First-principles data

| compound | space group | case | method | remark | volume [Å³ per atom] | lab value |
|---|---|---|---|---|---|---|
| CuGaCr2Se6 | R3, No. 146 | - | SevenNet-0 (machine-learned potential) | doubtful: it relaxed to a cell whose proportions differ from the given one's by over 8% | 22 | - |
| Cd2ZnSe3 | P3m1, No. 156 | -1.5% (11-20) biaxial strain | DFT (PBEsol) | - | 26 | - |
| B2 NiAl | Pm-3m | at 8 GPa | DFT (PBE) | - | 12 | NiAl (Pm-3m) at ambient pressure: volume 11.96 Å³/atom (diffraction) |
| Ga6Al2PAs7 | P3m1, No. 156 | - | MACE-MPA-0 (machine-learned potential) | - | 23 | - |
| rhombohedral Sb | R-3m | - | DFT (PBEsol) | - | 30 | volume 30.20 Å³/atom (diffraction) |
| wurtzite LiCl | - | -2.4% (0001) biaxial strain | DFT (PBEsol) | - | 20 | unstrained LiCl (Fm-3m): volume 17.00 Å³/atom (diffraction) |
| ZnPb2 | I4/mcm, No. 140 | - | PET-OMAD-S (machine-learned potential) | - | 25 | - |
| Ti2MnOs | Fm-3m, No. 225 | pressurized to 1.5 GPa | DFT (PBE) | - | 14 | - |
| TaWMo2N2 | P2_1/m, No. 11 | uniaxial strain ε = +1.5% along [100] | DFT (PBEsol) | - | 12 | - |
| Ag2PdO2 | Immm, No. 71 | - | DFT (PBEsol) | - | 13 | volume 13.56 Å³/atom (diffraction) |
| ZnGeN2 | Pmn2_1, No. 31 | - | PET-OMat-S (machine-learned potential) | - | 12 | ZnGeN2 (Pna21): volume 11.40 Å³/atom (diffraction) |
| ordered Sn0.5Ge0.5 | Imm2, No. 44 | uniaxial strain ε = +2% along [010] | vdW-DF-cx | - | 29 | - |
| PtNi2 | C2/m, No. 12 | - | EAM (force field) | - | 12 | - |
| Ta4WZrC6 | P3m1, No. 156 | - | PET-OMAD-S (machine-learned potential) | - | 11 | - |
| NbMoAs2 | Pmm2, No. 25 | +2% (010) biaxial strain | PET-OMAD-S (machine-learned potential) | - | 17 | - |
| Lu3MnO6 | Cmc2_1, No. 36 | - | PBE+U | - | 12 | - |
| ordered Ga0.5Al0.5P | R3m, No. 160 | - | GFN1-xTB (tight binding) | - | 22 | - |
| HfTaCN | P3m1, No. 156 | - | rev-vdW-DF2 | - | 11 | - |
| WTiS2Se2 | P3m1 | at 6 GPa | r2SCAN+rVV10 | - | 18 | - |
| NaAlTe2 | I4/mcm, No. 140 | uniaxial strain ε = +4.5% along [100] | PET-OMAD-S (machine-learned potential) | - | 28 | - |
| GaP | R-3m, No. 166 | +0.75% (0001) biaxial strain | GFN1-xTB (tight binding) | - | 24 | unstrained GaP (F-43m): volume 20.24 Å³/atom (diffraction) |
| ScGaMgO4 | R3m, No. 160 | - | SevenNet-l3i5+D3(BJ) (machine-learned potential) | - | 11 | - |
| rock-salt ZrN | - | - | revPBE | - | 12 | volume 11.99 Å³/atom (diffraction) |
| Zn2SiO4 | I-42d | +1.2% uniaxial strain along [001] | rigid-ion Morse (force field) | - | 11 | unstrained Zn2SiO4 (R-3): volume 12.52 Å³/atom (diffraction) |
| Cs2CdSe2O6 | R-3m, No. 166 | - | DFT (PBEsol) | - | 18 | volume 18.52 Å³/atom (298 K, diffraction) |
| TaNbAsP | Imm2, No. 44 | -3% (010) biaxial strain | DFT (PBEsol) | - | 16 | - |
| NbW2Mo3C6 | P3m1, No. 156 | - | DFT (r2SCAN) | - | 11 | - |
| LuNi2B2C | I4/mmm, No. 139 | - | DFT (PBEsol) | - | 10 | - |
| Ir3AgCu4Al8 | Cm, No. 8 | -0.5% (100) biaxial strain | PET-OMAD-S (machine-learned potential) | - | 15 | - |
| MgCdZn2S4 | P3m1, No. 156 | -1% (0001) biaxial strain | DFT (r2SCAN) | - | 21 | - |
| ordered Ge0.5Si0.5O2 | Imm2, No. 44 | - | rigid-ion Morse (force field) | - | 20 | - |
| PtSeTe | P3m1, No. 156 | - | rVV10 | - | 24 | - |